Computed values

We ran rVV10 on 2H-CrS2 in P63/mmc and found that its V/N is 16.8 Å3/atom.
When LaZn in Pm-3m, cubic is calculated with DFT (PBEsol), the bulk elastic modulus is 53 GPa.
When TiRu3Al2 in Cmmm, orthorhombic is calculated with DFT (PBEsol), the enthalpy of formation is -0.71 eV/atom.
When Au2Cd3 in P-3m1, trigonal is calculated with MS-B86bl, the V/N is 21.1 Å3/atom.
We ran MN15-L on BaAgZn2 in Fm-3m, cubic (cell parameters taken from BaMgZn2) and found that its density of states within about 0.2 eV of the Fermi energy is 0.921 states/eV per atom and its average v_F is 4.034 10⁵ m/s.
We ran rVV10+SOC on VSn2S2Se4 in P3m1, trigonal and found that its total magnetic moment per atom is 0.12 μ_B/atom.
When CuCNTe in R3m, rhombohedral is calculated with PET-OMat-S+D3(BJ) (machine-learned potential) (remark: without LO-TO splitting), the maximum zone-center phonon frequency (no LO-TO splitting) is 2168 cm⁻¹.
When Hf2CN4 in P-3m1, trigonal (ε = +2% along [0001], all other strain components zero) is calculated with PET-OMat-S (machine-learned potential), the elastic strain energy is 4.909 meV/atom and the σ (uniaxial, tension positive) is 6.191 GPa.
When LiScC in F-43m, cubic is calculated with r2SCAN meta-GGA, the electron band mass is 0.83 m_e.
When Al2O3 in R3m (on the lattice of Ga2O3) is calculated with DFT-LDA, the calculated bandgap energy is 3.14 eV. When unstrained Al2O3 (phase not stated) is measured, the band gap is 8.8 eV (direct).
We ran PET-OMat-S (machine-learned potential) on Co2Si in Fm-3m (+2% biaxial strain in the (001) plane) and found that its V/N is 12.5 Å3/atom. As measured, unstrained Co2Si (Pnma) has a volume of 10.89 Å³/atom (diffraction).
We ran HSE06 hybrid DFT on Fe3Se4 in Fd-3m (at 5 GPa) (remark: doubtful: the cell isn't fully relaxed) and found that its calculated bandgap energy is 0.00 eV. Experiment gives Fe3Se4 (C2/m) at ambient pressure a band gap of 0 eV (metallic, no gap).
When CuPSe in Pnma, orthorhombic is calculated with PET-MAD-S 1.6 (machine-learned potential) (remark: without LO-TO splitting), the maximum zone-center phonon frequency (no LO-TO splitting) is 415 cm⁻¹.
When CaHgF4 in P4/mmm, tetragonal is calculated with HSE06+BSE, the binding energy of the first direct exciton is 1.348 eV and the n(589 nm) with excitonic effects is 1.684.
When Cd6TeS4Se in Cm is calculated with HSE06 hybrid DFT, the highest Gamma-point phonon wavenumber of the calculated cell is 282.5 cm⁻¹ and the E_mix (ref. Cd6S5Se and Cd6Te5Se, both P31m) is 9.826 meV/atom.
When RbZnAs in P-6m2, hexagonal is calculated with DFT (PBEsol), the V/N is 27.8 Å3/atom.
When ordered Mg0.25Zn0.75S0.5Te0.5 in C2, monoclinic (under uniaxial strain of +0.8% in the [100] direction) is calculated with evGW0@r2SCAN, the calculated bandgap energy is 3.07 eV.
We ran r2SCAN meta-GGA on CsBeAs in P-6m2, hexagonal and found that its lowest optical phonon frequency at Γ (imaginary shown as negative) is 69.89 cm⁻¹, its direction-averaged optical dielectric constant is 6.593 and its directionally averaged long-wavelength refractive index is 2.568.
When MgGaAlSeS2Te in P1, triclinic ((001) plane strained biaxially by +0.8%) is calculated with HSE06 hybrid DFT, the calculated smallest direct gap is 3.002 eV, the elastic strain energy is 0.460 meV/atom and the mean biaxial stress (tension positive) is 0.356 GPa.
We ran PET-OMat-S (machine-learned potential) on Ag2SnTe3 in Cmc21, orthorhombic and found that its bulk elastic modulus is 36 GPa.
When SnGe in Pmna (+2% uniaxial strain along [010], other dimensions held) is calculated with r2SCAN+D3(BJ), the density of states within about 0.2 eV of the Fermi energy is 0.074 states/eV per atom, the elastic strain energy is 3.618 meV/atom and the σ (uniaxial, tension positive) is 1.960 GPa.
When Ag2SnPbBr6 in Cm, monoclinic is calculated with r2SCAN meta-GGA (remark: doubtful), the electron band mass is 0.67 m_e.
When AuCu2VSe4 in P-42m is calculated with TM, the V/N is 22.3 Å3/atom.
We ran r2SCAN meta-GGA on GeSiO4 in Cmmm (+2% biaxial strain in the (001) plane) and found that its unit cell dimension a is 6.168 Å, its b-axis lattice constant is 6.235 Å, its lattice parameter c is 2.747 Å, its ρ is 5.178 g/cm^3, its mean nearest-neighbour distance is 1.817 Å and its shortest bond length from Ge to its first coordination sphere is 1.853 Å.
We ran MACE-MPA-0 (machine-learned potential) on TaCu2In in Fm-3m and found that its enthalpy of formation is 0.17 eV/atom.
We ran PET-OMat-S (machine-learned potential) on ordered In1.5Al0.5NAs in R3m, rhombohedral and found that its V/N is 20.9 Å3/atom.
We ran r2SCAN meta-GGA on AgAl7 in P4/mmm, tetragonal and found that its e-ph resistivity at 300 K (I ∥ ab) is 4.465 μΩ cm, its phonon-limited electrical resistivity ρ_c at 300 K is 5.925 μΩ cm, its electron-phonon coupling strength λ is 0.457 and its electronic mean free path ℓ at 300 K is 14.30 nm.
When RbNaZnS2 in C2/c, monoclinic (shear strain of +5.4% between the [010] and [100] directions) is calculated with RS-DDH+SOC, the calculated smallest direct gap is 4.170 eV.
We ran r2SCAN meta-GGA on Cu2TlAlSe3S in P1 and found that its highest Gamma-point phonon wavenumber of the calculated cell is 397.8 cm⁻¹ and its E_mix (ref. Cu2TlAlSe4 and Cu2TlAlS4, both I-4) is 1.980 meV/atom.
We ran r2SCAN+SOC on TiMo2Si6 in C222, orthorhombic and found that its enthalpy of formation is -0.47 eV/atom.
When Rb2PdTeSe in Imm2 is calculated with DFT-LDA, the electron band mass is 0.49 m_e.
We ran PET-OMAD-S+D3(BJ) (machine-learned potential) on InGaAl4Te6 in Cm, monoclinic and found that its V/N is 28.8 Å3/atom.